Heusler Rh2MnGe [Fm-3m] | HSE06+D3 | unit-cell edge length a: 5.965 Å; vs lab value: a = 6.03 Å (L2_1 Heusler)
LaPt [Cmcm, orthorhombic] | HSEsol | unit-cell edge length a: 3.953 Å | cell length b: 10.930 Å | unit-cell parameter c: 4.549 Å; vs lab value: a = 3.974, b = 11.037, c = 4.558 Å (on the paper's own axes)